Simulation summary

Q: What does HSEsol give for a neutral vacancy on the H sublattice (V(H)) (site 3 of 3) in BaH4O3 in Pmc2_1 (32 atoms per supercell)?
A: The computed widest gap in the density of states around EF is 3.071 eV, the computed HOMO-LUMO gap is 3.071 eV, the total spin magnetic moment of the cell is 1 μ_B and the largest atomic spin magnetic moment is 0.599 μ_B.

Q: What does DFT (LDA) give for Br on the Se site (Br(Se)) in SbSeCl in P6_3mc (1 out of 18)?
A: The computed widest gap in the density of states around EF is 0.817 eV and the computed HOMO-LUMO gap is 0.000 eV.

Task: estimate the B3LYP result for a neutral As-on-Sb antisite in In4As3Sb in P1 (32-atom cell) (remark: doubtful: the k-mesh, or the interpolation on it, may be too coarse).
Answer: computed widest gap in the density of states around EF 0.553 eV and computed HOMO-LUMO gap 0.553 eV

Q: What does DFT-PBEsol give for Cs5HF4 in I4/m?
A: The computed widest gap in the density of states around EF is 3.190 eV and the computed HOMO-LUMO gap is 3.190 eV.

Task: estimate the HSE06+D3(BJ) result for Zn on the Cd site (Zn(Cd)) (site 3 of 3) in CdI2 in P-3m1 (1 out of 12).
Answer: computed widest gap in the density of states around EF 3.156 eV and computed HOMO-LUMO gap 3.156 eV
As measured, CdI2 (4-layer polytype, P-3m1) has a band gap of 3.1 eV (film, 150 nm, 295 K, optical absorption).

Task: estimate the r2SCANh result for neutral In on the Al site (In(Al)) (next to 4 As) in In2Al3PAs4 in I-4m2 (30 atoms per supercell).
Answer: computed widest gap in the density of states around EF 1.800 eV and computed HOMO-LUMO gap 1.800 eV

Task: estimate the vdW-DF-C09 result for a neutral vacancy on the In sublattice (V(In)) in ScIn2N3 in Immm (30 atoms per supercell) (remark: doubtful: the moment doesn't fit the electron count, so bands are partly filled on this k-mesh).
Answer: computed widest gap in the density of states around EF 0.935 eV and computed HOMO-LUMO gap 0.000 eV

Q: What does LC-ωPBE give for Mg3Cd2ZnTe6 in P-4m2?
A: The computed widest gap in the density of states around EF is 6.926 eV and the computed HOMO-LUMO gap is 6.926 eV.

Q: What does hybrid DFT (HSE06) give for a neutral vacancy on the Cs sublattice (v(Cs)) (site 1 of 2) in Cs2NaVF6 in R-3m (40 atoms per supercell) (remark: doubtful)?
A: The computed widest gap in the density of states around EF is 1.773 eV.

Q: What does hybrid DFT (HSE06) give for Sb substituting for Se (site 1 of 3) in Cs2GeSe3 in C2/m (1 in 18)?
A: The computed widest gap in the density of states around EF is 1.459 eV, the computed HOMO-LUMO gap is 1.459 eV, the total spin magnetic moment of the cell is 1 μ_B and the largest atomic spin magnetic moment is 0.371 μ_B.

Task: estimate the hybrid DFT (HSE06) result for Se substituting for O in cubic CaSiO3 perovskite in Pm-3m (1 in 24).
Answer: computed widest gap in the density of states around EF 3.953 eV and computed HOMO-LUMO gap 3.953 eV

Q: What does hybrid DFT (HSE06) give for ZnAs2 in P21/c?
A: The computed widest gap in the density of states around EF is 0.966 eV and the computed HOMO-LUMO gap is 0.966 eV.
In experiments on it, the band gap is 1.05 eV (monoclinic, exciton optical spectroscopy).

Task: estimate the PBEsol0 result for Hg12Zn6TeS11Se6 in Cm.
Answer: computed widest gap in the density of states around EF 1.182 eV and computed HOMO-LUMO gap 1.182 eV

Q: What does GW (G0W0@r2SCAN) give for neutral Ge on the Sn site (Ge(Sn)) (3-fold site) in SnGe3S2Se2 in Cm (32 atoms per supercell)?
A: The computed widest gap in the density of states around EF is 1.356 eV and the computed HOMO-LUMO gap is 1.356 eV.

Q: What does TASK give for Pb on the Ga site (Pb(Ga)) (site 4 of 4) in In2Ga4P5Sb in Cm (1 out of 12) (remark: doubtful)?
A: The computed widest gap in the density of states around EF is 0.564 eV.

Task: estimate the LC-ωPBE+SOC result for a neutral vacancy on the Sn sublattice (V(Sn)) (site 2 of 3) in Pb3Sn3SSe5 in P3m1 (36 atoms per supercell).
Answer: computed widest gap in the density of states around EF 1.103 eV and computed HOMO-LUMO gap 0.000 eV

Q: What does hybrid DFT (HSE06) give for neutral Mn on the Cl site (Mn(Cl)) (site 2 of 2) in Na2PbMnCl6 in R3 (30 atoms per supercell)?
A: The computed widest gap in the density of states around EF is 1.624 eV, the computed HOMO-LUMO gap is 1.504 eV, the total spin magnetic moment of the cell is 19 μ_B and the largest atomic spin magnetic moment is 4.611 μ_B.

Q: What does sX-LDA give for Hf on the Mo site (Hf(Mo)) (site 1 of 2) in beta-MgMoO4 (1 out of 4) (remark: doubtful)?
A: The computed widest gap in the density of states around EF is 1.817 eV.
When undoped MgMoO4 (C2/m) is measured, the band gap is 4.97 eV (single crystal, optical absorption edge).

Task: estimate the PBEsol+U result for CuInSi2O6 in R3.
Answer: computed widest gap in the density of states around EF 1.255 eV and computed HOMO-LUMO gap 0.780 eV

Q: What does HSE03 give for Ga3AlSb4 in C222_1?
A: The computed widest gap in the density of states around EF is 0.883 eV and the computed HOMO-LUMO gap is 0.883 eV.

Task: estimate the DFT-PBEsol result for Li2H4O2BrI in Pmm2.
Answer: computed widest gap in the density of states around EF 3.893 eV and computed HOMO-LUMO gap 3.893 eV

Q: What does hybrid DFT (HSE06) give for Sr on the K site (Sr(K)) (site 3 of 3) in K3NaZn2Sn2 in Pm (1 out of 12)?
A: The computed widest gap in the density of states around EF is 0.409 eV and the computed HOMO-LUMO gap is 0.000 eV.

Task: estimate the hybrid DFT (HSE06) result for As substituting for S in K2Na2SSe in P4mm (1 in 4).
Answer: computed widest gap in the density of states around EF 1.730 eV, computed HOMO-LUMO gap 0.000 eV and total spin magnetic moment of the cell 1 μ_B

Task: estimate the HISS result for Ga on the Al site (Ga(Al)) in AlF3 in Pm-3m (1 out of 16).
Answer: computed widest gap in the density of states around EF 11.08 eV and computed HOMO-LUMO gap 11.08 eV
When undoped AlF3 (R-3c) is measured, the band gap is 11.0 eV (approximate value).

Q: What does hybrid DFT (HSE06) give for Na2SnF6 in P-31m?
A: The computed widest gap in the density of states around EF is 7.724 eV and the computed HOMO-LUMO gap is 7.724 eV.

Task: estimate the hybrid DFT (HSE06) result for a neutral vacancy on the Mg sublattice (V(Mg)) in MgZn2O3 in Pmn2_1 (48 atoms per supercell).
Answer: computed widest gap in the density of states around EF 2.244 eV, computed HOMO-LUMO gap 0.161 eV, total spin magnetic moment of the cell 2 μ_B and largest atomic spin magnetic moment 0.424 μ_B
As measured, MgZn2O3 (alloy, P63mc) has a band gap of 3.99 eV (film, optical transmission).

Task: estimate the hybrid DFT (HSE06) result for Na on the Zn site (Na(Zn)) in LN-type ZnTiO3 (1 out of 8).
Answer: computed widest gap in the density of states around EF 4.467 eV and computed HOMO-LUMO gap 0.000 eV
As measured, undoped ZnTiO3 (R-3) has a band gap of 3.1 eV.

Task: estimate the r2SCAN+D3(BJ) result for Br on the Te site (Br(Te)) (next to 3 Al) in Ga3AlTeSe3 in P3m1 (1 out of 6) (remark: doubtful: the moment doesn't fit the electron count, so bands are partly filled on this k-mesh).
Answer: computed widest gap in the density of states around EF 0.965 eV and computed HOMO-LUMO gap 0.000 eV

Q: What does DFT (r2SCAN) give for Sn on the Bi site (Sn(Bi)) (8-fold site) in BaCaZnBi2 in Cmc2_1 (1 out of 12)?
A: The computed widest gap in the density of states around EF is 0.223 eV and the computed HOMO-LUMO gap is 0.000 eV.

Task: estimate the r2SCAN+D3(BJ)-ATM result for P on the Se site (P(Se)) in Fr2PdSe2 in Immm (1 out of 14).
Answer: computed widest gap in the density of states around EF 0.543 eV and computed HOMO-LUMO gap 0.543 eV

Q: What does hybrid DFT (HSE06) give for a neutral H interstitial in HfTiGe2O8 in Imm2 (24-atom cell)?
A: The computed widest gap in the density of states around EF is 2.641 eV, the computed HOMO-LUMO gap is 0.276 eV, the total spin magnetic moment of the cell is 1 μ_B and the largest atomic spin magnetic moment is 0.844 μ_B.

Q: What does DSH give for a neutral O interstitial defect (O(i)) in Pb4S3Se in Cmmm (32 atoms per supercell)?
A: The computed widest gap in the density of states around EF is 0.582 eV and the computed HOMO-LUMO gap is 0.582 eV.